DFT results

Crystal & Space group & Method & Remark & Result & expt. \\
\hline
Cu2Ni4(TeO6)(TeO3)2 & P-1, no. 2 & r²SCAN+U & - & largest local moment 1.69 μ_B; magnetic polarization J 0.00 T; energy of the lowest non-ferromagnetic order relative to the ferromagnetic state -7 meV per magnetic atom & - \\
CaTi2O4-type iron chromite & - & r²SCAN+U & - & largest local moment 3.46 μ_B; magnetic polarization J 0.00 T; energy of the lowest non-ferromagnetic order relative to the ferromagnetic state -29 meV per magnetic atom & FeCr2O4 (spinel, Fd-3m): saturation moment per atom = 0.12 μB (4 K) \\
α-gadolinium pyrosilicate & - & DFT-r2SCAN & the magnetic order is undecided & largest local moment 6.88 μ_B; magnetic polarization J 0.00 T; energy of the lowest non-ferromagnetic order relative to the ferromagnetic state -1 meV per magnetic atom & - \\
Co2Ir & P-3m1, no. 164 & DFT-r2SCAN & - & largest local moment 2.02 μ_B; magnetic polarization J 0.00 T; abs((N_↑ − N_↓)/(N_↑ + N_↓)) at EF 0.00 %; energy of the lowest non-ferromagnetic order relative to the ferromagnetic state -11 meV per magnetic atom & - \\
NbPt2Zn & I4/mmm, no. 139 & DFT-r2SCAN & the magnetic order is undecided & largest local moment 0.37 μ_B; magnetic polarization J 0.14 T; abs((N_↑ − N_↓)/(N_↑ + N_↓)) at EF 5 %; energy of the lowest non-ferromagnetic order relative to the ferromagnetic state 3 meV per magnetic atom & - \\
Ba16CuHf3O24 & P-1, no. 2 & r²SCAN0 & the magnetic order is undecided & largest local moment 0.34 μ_B; magnetic polarization J 0.01 T & - \\
CoCuGa2 & P4/mmm, no. 123 & DFT-r2SCAN & - & largest local moment 0.99 μ_B; magnetic polarization J 0.00 T; abs((N_↑ − N_↓)/(N_↑ + N_↓)) at EF 0.00 %; energy of the lowest non-ferromagnetic order relative to the ferromagnetic state -14.7 meV per magnetic atom & - \\
Ni2Pd2Pt5 & I4/mmm, no. 139 & DFT-r2SCAN & - & largest local moment 1.05 μ_B; magnetic polarization J 0.42 T; abs((N_↑ − N_↓)/(N_↑ + N_↓)) at EF 54 %; energy of the lowest non-ferromagnetic order relative to the ferromagnetic state 20 meV per magnetic atom & - \\
Ag32OsO2(N2SO2)7N2 & P1, no. 1 & r²SCANh & the magnetic order is undecided & largest local moment 0.61 μ_B; magnetic polarization J 0.02 T & - \\
Ce3Si3N & Cmcm & DFT-r2SCAN & - & largest local moment 0.75 μ_B; magnetic polarization J 0.25 T; abs((N_↑ − N_↓)/(N_↑ + N_↓)) at EF 73 %; energy of the lowest non-ferromagnetic order relative to the ferromagnetic state 7 meV per magnetic atom & - \\
AlV2O4 & Fd-3m & DFT-r2SCAN & the magnetic order is undecided & largest local moment 1.77 μ_B; magnetic polarization J 0.00 T; abs((N_↑ − N_↓)/(N_↑ + N_↓)) at EF 0.00 % & - \\
Zr12Co15Al32 & R-3m, no. 166 & DFT-r2SCAN & - & largest local moment 1.01 μ_B; magnetic polarization J 0.11 T; abs((N_↑ − N_↓)/(N_↑ + N_↓)) at EF 32 % & - \\
TiO (titanium monoxide) & Pm-3m, no. 221 & DFT-r2SCAN & - & largest local moment 0.23 μ_B; magnetic polarization J 0.21 T; abs((N_↑ − N_↓)/(N_↑ + N_↓)) at EF 14 %; energy of the lowest non-ferromagnetic order relative to the ferromagnetic state 7.4 meV per magnetic atom & - \\
KNa11Rh6F36 & P3 & r²SCANh & the magnetic order is undecided & largest local moment 0.60 μ_B; magnetic polarization J 0.00 T; energy of the lowest non-ferromagnetic order relative to the ferromagnetic state -1 meV per magnetic atom & - \\
PdTi16V7O40 & P-1, no. 2 & DFT-HSE06 & the magnetic order is undecided & largest local moment 2.10 μ_B; magnetic polarization J 0.12 T; energy of the lowest non-ferromagnetic order relative to the ferromagnetic state -9 meV per magnetic atom & - \\
Zr2Co3Ir & R-3m, no. 166 & DFT-r2SCAN & - & largest local moment 1.66 μ_B; magnetic polarization J 0.51 T; abs((N_↑ − N_↓)/(N_↑ + N_↓)) at EF 20 %; energy of the lowest non-ferromagnetic order relative to the ferromagnetic state 31 meV per magnetic atom & - \\
KTcO3 & Pm-3m, no. 221 & DFT-r2SCAN & - & largest local moment 0.70 μ_B; magnetic polarization J 0.00 T; abs((N_↑ − N_↓)/(N_↑ + N_↓)) at EF 0.00 %; energy of the lowest non-ferromagnetic order relative to the ferromagnetic state -33 meV per magnetic atom & - \\
Tl4In2Cr3Ti3Se16 & P-1, no. 2 & DFT-r2SCAN & the magnetic order is undecided & largest local moment 2.91 μ_B; magnetic polarization J 0.04 T; abs((N_↑ − N_↓)/(N_↑ + N_↓)) at EF 18 %; energy of the lowest non-ferromagnetic order relative to the ferromagnetic state -5.2 meV per magnetic atom & - \\
PrCoSi & P4/nmm, no. 129 & DFT-r2SCAN & 4f moments left out & largest local moment 0.87 μ_B; magnetic polarization J 0.00 T; abs((N_↑ − N_↓)/(N_↑ + N_↓)) at EF 0.00 %; energy of the lowest non-ferromagnetic order relative to the ferromagnetic state -11 meV per magnetic atom & - \\
CaCdFeGaO5 & P212121, no. 19 & DFT-r2SCAN & - & largest local moment 3.79 μ_B; magnetic polarization J 0.00 T; energy of the lowest non-ferromagnetic order relative to the ferromagnetic state -229 meV per magnetic atom & - \\
InV2O5 & Cmcm, no. 63 & DFT-r2SCAN & the magnetic order is undecided & largest local moment 1.14 μ_B; magnetic polarization J 0.36 T; abs((N_↑ − N_↓)/(N_↑ + N_↓)) at EF 100 %; energy of the lowest non-ferromagnetic order relative to the ferromagnetic state 3 meV per magnetic atom & - \\
TbNb4S8 & P63/mmc, no. 194 & DFT-r2SCAN & 4f moments left out; the magnetic order is undecided & largest local moment 0.08 μ_B; magnetic polarization J 0.02 T; abs((N_↑ − N_↓)/(N_↑ + N_↓)) at EF 23 %; energy of the lowest non-ferromagnetic order relative to the ferromagnetic state 2 meV per magnetic atom & - \\
CoAl (cobalt aluminide) & Imma, no. 74 & DFT-r2SCAN & - & largest local moment 1.33 μ_B; magnetic polarization J 0.57 T; abs((N_↑ − N_↓)/(N_↑ + N_↓)) at EF 11 %; energy of the lowest non-ferromagnetic order relative to the ferromagnetic state 67 meV per magnetic atom & - \\
Sc16Pt7Ge8 & P1, no. 1 & DFT-r2SCAN & - & largest local moment 0.11 μ_B; magnetic polarization J 0.02 T; abs((N_↑ − N_↓)/(N_↑ + N_↓)) at EF 2 % & - \\
AgIn8GaAl6O24 & P3m1, no. 156 & r²SCANh & - & largest local moment 0.80 μ_B; magnetic polarization J 0.00 T & - \\
Ru2MnSn & I4/mmm, no. 139 & DFT-r2SCAN & - & largest local moment 3.63 μ_B; magnetic polarization J 0.00 T; abs((N_↑ − N_↓)/(N_↑ + N_↓)) at EF 0.00 %; energy of the lowest non-ferromagnetic order relative to the ferromagnetic state -35 meV per magnetic atom & Ru2MnSn (Fm-3m): ordered moment = 3.4 μB (for Mn, 15 K, neutron powder diffraction) \\
MnO(PO4) & Pnma, no. 62 & r²SCAN+U & - & largest local moment 2.40 μ_B; magnetic polarization J 0.00 T; energy of the lowest non-ferromagnetic order relative to the ferromagnetic state -8 meV per magnetic atom & - \\
Li2CoO3 & C2/m, no. 12 & r²SCAN+U & - & largest local moment 0.93 μ_B; magnetic polarization J 0.00 T; energy of the lowest non-ferromagnetic order relative to the ferromagnetic state -5 meV per magnetic atom & - \\
MnP4O11 & Cmme, no. 67 & r²SCAN+U+rVV10 & the magnetic order is undecided & largest local moment 4.23 μ_B; magnetic polarization J 0.24 T; energy of the lowest non-ferromagnetic order relative to the ferromagnetic state 0.0 meV per magnetic atom & - \\
NaFeS2 & P-4m2, no. 115 & r²SCAN+rVV10 & - & largest local moment 3.47 μ_B; magnetic polarization J 0.00 T; energy of the lowest non-ferromagnetic order relative to the ferromagnetic state -430 meV per magnetic atom & - \\
CuMn2AlO6 & C2/m, no. 12 & r²SCAN+U & the magnetic order is undecided & largest local moment 2.70 μ_B; magnetic polarization J 0.59 T; energy of the lowest non-ferromagnetic order relative to the ferromagnetic state 1 meV per magnetic atom & - \\
Bi12MnO20 & I222, no. 23 & DFT-r2SCAN & the magnetic order is undecided & largest local moment 2.28 μ_B; magnetic polarization J 0.07 T; energy of the lowest non-ferromagnetic order relative to the ferromagnetic state 0.0 meV per magnetic atom & - \\